CaB2C2 (space group Pnnm) by MACE-MPA-0 (machine-learned potential) => heat of formation -0.30 eV/atom
AlGaP2O8 (space group C2) by r2SCAN+rVV10 => heat of formation -2.60 eV/atom
Mn2C (space group I4/mcm) by rSCAN (remark: doubtful: it includes the strain energy of another functional's geometry) => heat of formation 0.25 eV/atom
Cu2ZnHfSe4 (space group I-4) by HSE06 => heat of formation -0.80 eV/atom
Na5LiTePo2 (space group Imm2) by optB88-vdW => heat of formation -0.89 eV/atom
VAl (space group Cmmm) by vdW-DF-cx => heat of formation -0.21 eV/atom
BaZnMgTe3 (space group Cmcm) by PET-MAD-S 1.6 (machine-learned potential) => heat of formation -1.09 eV/atom
CaLaPdCu (space group F-43m) by MACE-MPA-0 (machine-learned potential) => heat of formation -0.44 eV/atom
LaPdSiN (space group P4/nmm) by PET-OMat-S (machine-learned potential) => heat of formation -1.18 eV/atom
MgTiNi2 (space group Fm-3m) by PBEsol => heat of formation -0.29 eV/atom
LiScTe2 (space group P-3m1) by RPA@r2SCAN => heat of formation -1.38 eV/atom
Li2ZrO3 (space group Cmmm) by HSE06 => heat of formation -2.89 eV/atom [measured: Li2ZrO3 (C2/c): formation enthalpy = -1760.2 kJ/mol (298.15 K)]
Cd7S2Te5 (space group R3m) by LDA => heat of formation -0.42 eV/atom
cubic caesium cadmium chloride (space group Pm-3m) by SevenNet-0 (machine-learned potential) => heat of formation -1.56 eV/atom [measured: CsCdCl3 (6-layer polytype, P63/mmc): formation enthalpy = -873 kJ/mol (powder, 298.1 K, solution calorimetry)]
NaAuF6 (space group R-3) by vdW-DF-C09 => heat of formation -1.52 eV/atom
Mg3Y3CuSi2 (space group P-62m) by PBEsol => heat of formation -0.55 eV/atom
Y4RuNi3 (space group P4/mmm) by rev-vdW-DF2 => heat of formation -0.42 eV/atom
ScTi7 (space group P-6m2) by PBEsol => heat of formation 0.03 eV/atom
MgZrRuCu (space group P4mm) by LDA => heat of formation -0.21 eV/atom
Au2PdSn (space group I-4m2) by MACE-MPA-0 (machine-learned potential) => heat of formation -0.21 eV/atom
Zr2MoPt (space group Fm-3m) by RPA@r2SCAN => heat of formation -0.59 eV/atom
WRh4 (space group I4/mmm) by LDA => heat of formation -0.08 eV/atom
Sn2Si3Ge3 (space group Cm) by optB88-vdW (remark: doubtful: it includes the strain energy of another functional's geometry) => heat of formation 0.07 eV/atom
W3Cu2Al3 (space group P3m1) by HSE06 (remark: doubtful: it includes the strain energy of another functional's geometry) => heat of formation 0.21 eV/atom
MoP2 (molybdenum diphosphide) (space group C2/m) by PBEsol => heat of formation -0.61 eV/atom
Cs2KAc3Te6 (space group C2/m) by PBEsol => heat of formation -1.46 eV/atom
MgPbHgSnTe4 (space group P2/m) by r²SCAN => heat of formation -0.41 eV/atom
TiAlSe (space group P4/nmm) by RPA@r2SCAN (remark: doubtful: it includes the strain energy of another functional's geometry) => heat of formation -0.71 eV/atom
WVN2 (space group P-6) by vdW-DF2 => heat of formation -0.62 eV/atom
Hg7S2Se3Te2 (space group R3m) by WC (remark: doubtful: it includes the strain energy of another functional's geometry) => heat of formation -0.22 eV/atom
TiMo2TaSi4 (space group Pmm2) by PBEsol => heat of formation -0.40 eV/atom
Ni5Pt3Al2 (space group Pm) by r²SCAN => heat of formation -0.42 eV/atom